DFT results

With PBEsol, we obtain for ordered Sn0.125Ge0.125Si0.75 [R3m] a calculated band gap of 0.18 eV. Calculations on Al5AsSb4 [R3m] (at 1 GPa) with HSE06 yield a calculated band gap of 1.11 eV. Calculations on V3HfS3Se5 [P3m1] with HISS yield a calculated band gap of 0.00 eV. When GeO2 (rutile, P42/mnm) is measured, the optical gap is 5.35 eV (direct-allowed transition). With LDA, we obtain for GeO2 [P-3m1] a calculated band gap of 3.27 eV. With LAK, we obtain for Ta3B4 (tantalum boride) [Immm] a calculated band gap of 0.00 eV. Calculations on PbLaSbO6 [P312] (under 5 GPa pressure) with HSE06 yield a calculated band gap of 3.88 eV. With HSE06, we obtain for intermetallic TaNiRhZn [I-4m2] a calculated band gap of 0.00 eV. Calculations on NbSn3S8 (niobium tin sulfide) [P-3m1] (under 2 GPa pressure) with LDA (VWN) yield a calculated band gap of 0.00 eV. Measurements on GaS (3-layer polytype, R-3m) find a band gap of 2.55 eV (film, room-temperature photoluminescence). With TPSSh, we obtain for GaS (gallium sulfide) [R-3m] a calculated band gap of 2.29 eV. With GW (G₀W₀@r²SCAN), we obtain for Mg2K2PSb [P4mm] a calculated band gap of 2.27 eV. With AM05, we obtain for Co3NiV2Si6 (cobalt nickel vanadium silicide) [Fmm2] a calculated band gap of 0.00 eV. Calculations on intermetallic HfMn4Zn [F-43m] with HSE06 yield a calculated band gap of 0.00 eV. Calculations on CuK4CsO2Se [P4/mmm] (uniaxially strained by +1.5% along [001]) with PBEsol+D3 yield a calculated band gap of 1.17 eV. Calculations on intermetallic Mo2IrRh [P4/mmm] with AM05 yield a calculated band gap of 0.00 eV. When GaAgTe2 (I-42d) is measured, the band gap is 1.32 eV. With GW (G₀W₀@HSE06), we obtain for chalcopyrite GaAgTe2 a calculated band gap of 1.42 eV. Calculations on Rh2CdHg3 [Cmmm] (+1.5% uniaxial strain along [010]) with HISS+SOC yield a calculated band gap of 0.00 eV. With HSE06+D3(BJ), we obtain for C2H3AgClN [P21/m] a calculated band gap of 4.50 eV. Experiment gives Mg3NSb (Pm-3m) a smallest direct gap of 1.3 eV (film, 295 K, optical absorption onset). Calculations on Mg3NSb [Pm-3m] (+1.6% biaxial strain in the (001) plane) with HSE06 yield a calculated band gap of 1.26 eV. As measured, Nb (phase not stated) has a band gap of 0 eV (a metal, no gap). With r2SCAN, we obtain for A15 Nb a calculated band gap of 0.00 eV. With LAK, we obtain for Mn2PtB2 [Cmmm] a calculated band gap of 0.00 eV. With PBEsol+SOC, we obtain for CoNiTe2O2 [P4mm] (+2.4% biaxial strain in the (001) plane) a calculated band gap of 0.00 eV. With HSE06, we obtain for TaRuN2 [P321] a calculated band gap of 0.00 eV. Calculations on YNb2B6 (yttrium niobium boride) [P6/mmm] with r2SCAN yield a calculated band gap of 0.00 eV. In experiments on unstrained Co2MnSi (full-Heusler, Fm-3m), the band gap is 0 eV (metallic, no gap). Calculations on full-Heusler Co2MnSi (+1.5% isotropic strain within the (110) plane) with HSE06 yield a calculated band gap of 0.00 eV. Calculations on intermetallic Sr2PdPtSn6 [Amm2] with LAK yield a calculated band gap of 0.00 eV. Calculations on Fe3GaSi2 (iron gallium silicide) [P6/mmm] (-1.6% isotropic strain within the (0001) plane) with HSE06 yield a calculated band gap of 0.00 eV. With TASK, we obtain for Ba2SnPbO6 (barium tin lead oxide) [C2/m] a calculated band gap of 1.13 eV. Measurements on CsYCdSe3 (Cmcm) find an optical gap of 2.54 eV (for light along the 11.1 Å axis, at an unstated temperature, by optical absorption, on a single crystal). Calculations on CsYCdSe3 (cesium yttrium cadmium selenide) [Cmcm] with LDA yield a calculated band gap of 1.90 eV. Calculations on Ca2MgS3 (calcium magnesium sulfide) [P-3m1] with M06-2X yield a calculated band gap of 5.91 eV. Calculations on ordered SnSe0.75Te0.25 [R-3m] (+1.5% (0001) biaxial strain, out-of-plane dimension fixed) with WC yield a calculated band gap of 0.00 eV. Calculations on K2AgF3 (potassium silver fluoride) [Immm] with DD-r²SCANH yield a calculated band gap of 6.98 eV. With HISS, we obtain for ordered Mg0.2Hg0.8Te [R3m] a calculated band gap of 0.62 eV.